At the r²SCAN+U level, BiUO4 (R-3m) shows a maximum atomic magnetic moment μ_max of 0.90 Bohr magnetons, a magnetisation μ0M of 0.14 T and a lowest energy among non-FM spin configurations, referenced to FM of 1 meV per magnetic atom.
According to r²SCAN+rVV10, Mn(OH)4 (Pc) has a maximum atomic magnetic moment μ_max of 2.42 Bohr magnetons, a magnetisation μ0M of 0.00 T and a lowest energy among non-FM spin configurations, referenced to FM of -14 meV per magnetic atom.
At the r²SCAN+U level, iron vanadium oxide (FeV2O6) (C2/m) shows an average volume per atom of 11.3 Å³/atom.
According to r2SCAN, SiB2O5 (I-4) has an average volume per atom of 24.6 Å³/atom.
According to r²SCAN+rVV10, La2GeBr2 (R-3m) has a volumetric mass density of 5.07 g cm⁻³, an energy relative to the most stable decomposition products of -5 meV/atom and a cohesive energy (E_coh) of 4.83 eV atom⁻¹.
According to PBE, intermetallic Pt2Al (C2/m) has a computed energy band gap of 0.00 eV.
According to r²SCAN+U, bismuth iron gallium oxide (Bi2FeGaO6) (C2/m) has a computed energy band gap of 1.88 eV.
At the r2SCAN level, potassium cobalt sulfide (K3CoS3) (C2/m) shows a net spin moment of 0.00 Bohr magnetons per atom.
According to PBE, KBa2O (Cmme) has a volumetric mass density of 2.49 g cm⁻³, an energy relative to the most stable decomposition products of 1 meV/atom, a cohesive energy (E_coh) of 3.23 eV atom⁻¹ and an electronic density of states at the Fermi level N(EF) of 0.76 per eV per atom.
At the r2SCAN level, scandium magnesium zirconium silicide (Sc3Mg2ZrSi4) (Cmcm) shows an average volume per atom of 18.5 Å³/atom.
At the r²SCAN+rVV10 level, KV3O6(SeO3)2 (P6_3) shows a computed energy band gap of 2.85 eV.
At the r²SCAN+rVV10 level, gold rhenium chloride (Au2ReCl6) (C2/m) shows a maximum atomic magnetic moment μ_max of 1.68 Bohr magnetons, a magnetisation μ0M of 0.00 T and a lowest energy among non-FM spin configurations, referenced to FM of -15 meV per magnetic atom.
At the r²SCAN+rVV10 level, Ba3MnS5 (P63/m) shows a net spin moment of 0.00 Bohr magnetons per atom.
According to r2SCAN, phospham (PN2H) (C2) has an average volume per atom of 13.8 Å³/atom.
At the r²SCAN+U level, manganese iron fluoride (MnFeF5) (C2/m) shows a maximum atomic magnetic moment μ_max of 4.04 Bohr magnetons, a magnetisation μ0M of 0.00 T and a lowest energy among non-FM spin configurations, referenced to FM of -121 meV per magnetic atom.
According to HSE06, tetradymite-type Sb2Te2Se (R-3m) has a computed energy band gap of 0.39 eV. Experimentally, it has a band gap of 0.34 eV (296 K, optical transmission).
According to DD-RSH-CAM with spin-orbit coupling, Sr2Mg3H10 (C2/m) has a computed DD-RSH-CAM minimum direct gap minus fundamental gap of 0.30 eV.
According to PBE, tungsten manganese boride (W2MnB6) (Cmcm) has a volumetric mass density of 9.90 g cm⁻³, an energy relative to the most stable decomposition products of 72 meV/atom, a cohesive energy (E_coh) of 6.76 eV atom⁻¹ and an electronic density of states at the Fermi level N(EF) of 0.33 per eV per atom.
At the r2SCAN level, neptunium zirconium carbide (NpZrC2) (P4/nmm) shows an average volume per atom of 14.5 Å³/atom.
At the r2SCAN level, Mn2Ni4GaSi (R-3m) shows a volumetric mass density of 7.88 g cm⁻³, an energy relative to the most stable decomposition products of 36 meV/atom, a cohesive energy (E_coh) of 4.48 eV atom⁻¹ and an electronic density of states at the Fermi level N(EF) of 0.55 per eV per atom.
According to PBE, ScS (P63/mmc) has an average volume per atom of 18.1 Å³/atom. In the lab, ScS (Fm-3m) shows a volume of 17.23 Å³/atom (diffraction).
According to HSE06, lutetium silver fluoride (LuAgF4) (P2_1/m) has an average volume per atom of 13.1 Å³/atom.
At the r2SCAN level, rubidium copper thorium sulfide (RbCuThS3) (Pnma) shows a computed min. direct gap of 1.66 eV.
According to r²SCAN+rVV10, BaAl2SiS6 (P1) has a formation energy of -1.46 eV atom⁻¹.